DFT results

According to DFT-LDA, the TlKCl2 (10-10) surface (P-3m1) (d_slab = 11.2 Å) has an ionization potential of 6.30 eV.

At the PBE+D3(BJ) level, a free-standing 2D crystal of WSSe (R3m) (layer count 2) (remark: doubtful) shows an ionization potential of 4.34 eV.

At the SCAN level, the (11-20) surface of Ca2SbBr (P-6m2) (10.6 Å film) shows an ionization potential of 4.61 eV.

According to DFT (PBEsol), the rutile titania (100) surface (d_slab = 9.2 Å) has an ionization potential of 7.71 eV. When TiO2 (P42/mnm) is measured, the ionisation energy is 8 eV ((110) face).

According to PBE+D3(BJ), the (11-20) surface of Zn2SeTe (P3m1) (4.2 Å film) has an ionization potential of 5.79 eV.

According to DFT (PBE), the (010) surface of GeSiO4 (Cmmm) (9.2 Å film) has an ionization potential of 7.80 eV.

According to RPBE, a (100)-oriented surface of stishovite (silicon dioxide) (d_slab = 4.2 Å) has an ionization potential of 8.81 eV. When SiO2 (amorphous) is measured, the ionisation energy is 9.4 eV.

According to DFT (PBEsol), the ordered Si0.5Sn0.5 (100) surface (Imm2) (film thickness: 4.2 Å, termination: H) has an ionization potential of 4.92 eV.

According to r²SCAN+rVV10, a free-standing 2D crystal of magnesium indium selenide (R-3m) (1L) has an ionization potential of 5.61 eV.

According to HSE06 hybrid DFT, the NaCl-type barium sulphide (110) surface (d_slab = 9.1 Å) has an ionization potential of 4.52 eV. Experimentally, BaS (cubic, Fm-3m) has an ionisation energy of 4.9 eV (298 K, photoelectric threshold).

According to DFT (PBE), the aluminum arsenide (110) surface (d_slab = 12.2 Å) has an ionization potential of 5.32 eV. As measured, AlAs (F-43m) has an ionisation energy of 6 eV.

At the DFT-LDA level, the (010) surface of Ge2SiN4 (P21/m) (6.0 Å film) shows an ionization potential of 6.45 eV.

According to r²SCAN+rVV10, the (100) surface of Pb2SnSe3 (Immm) (8.5 Å film) has an ionization potential of 4.65 eV.

According to DFT (PBE), the (110) surface of zinc-blende InP (F-43m) (10.5 Å film) has an ionization potential of 5.19 eV. Measurements on it find an ionisation energy of 5.69 eV ((110) face, photothreshold).

According to DFT-LDA, a (111)-oriented film of calcium fluoride (~9 Å thick) has an ionization potential of 8.26 eV.

According to DFT (PBEsol), the (11-20) surface of LiCuClBr (P3m1) (5.8 Å film) has an ionization potential of 5.36 eV.

At the DFT (PBEsol) level, the digold trioxide (010) surface (Fdd2) (d_slab = 6.4 Å) shows an ionization potential of 6.56 eV.

According to DFT-LDA, a sheet of α-SnSe (Pnma) (4 layers) has an ionization potential of 4.64 eV. Measurements on SnSe (orthorhombic (GeS-type, Pnma)) find an ionisation energy of 4.92 eV ((100) face, XPS secondary cut-off).

At the PBE+D3(BJ) level, a free-standing 2D crystal of germanium(IV) sulfide shows an ionization potential of 5.70 eV.

According to HSE06@PBE, a free-standing 2D crystal of Sb2AsClBr2 (Pmn21) (layer count 2) (remark: doubtful: the cells may differ in a second way, such as a distortion that only some of them made, so their differences needn't come from the stated change) has an ionization potential of 5.76 eV.

According to HSE06@PBE, the Ge2N2O (010) surface (Cmc21) (d_slab = 5.8 Å) has an ionization potential of 7.27 eV.

At the r²SCAN+rVV10 level, a free-standing 2D crystal of ordered Sn0.5Ge0.5SSe (Pm) (layer count 2) (remark: doubtful) shows an ionization potential of 5.97 eV.

At the PBE+D3(BJ) level, a free-standing 2D crystal of Bi2MnSe2Te2 (R-3m) (layer count 2) shows an ionization potential of 5.02 eV.

At the HSE06@PBE level, the 4H-zinc(II) selenide (10-10) surface (d_slab = 3.5 Å) shows an ionization potential of 6.49 eV. Experimentally, ZnSe (F-43m) has an ionisation energy of 6.7 eV (approximate).

According to vdW-DF-C09, the strontium zinc oxide (001) surface (Pnma) (d_slab = 16.9 Å) has an ionization potential of 4.99 eV.

At the RPBE level, the (11-20) surface of PbCdSTe (R3m) (4.3 Å film) shows an ionization potential of 5.23 eV.

At the HSE06@PBE level, the AlGaO3 (11-20) surface (R3c) (d_slab = 9.8 Å) shows an ionization potential of 8.40 eV.

At the PBE+D3(BJ) level, a sheet of BiSbTe3 (R3m) (2 layers) (remark: doubtful) shows an ionization potential of 4.87 eV.

At the DFT (PBEsol) level, the AlGaInAs3 (11-20) surface (P3m1) (d_slab = 6.2 Å) shows an ionization potential of 5.13 eV.

According to r2SCAN meta-GGA, a free-standing 2D crystal of W3TeSe5 (remark: doubtful) has an ionization potential of 5.05 eV.

According to LAK, the LiAg2Cl2Br (11-20) surface (P3m1) (d_slab = 3.8 Å) has an ionization potential of 6.57 eV.

At the DFT (PBE) level, the Cu3InO2 (100) surface (P2) (d_slab = 4.6 Å) shows an ionization potential of 4.36 eV.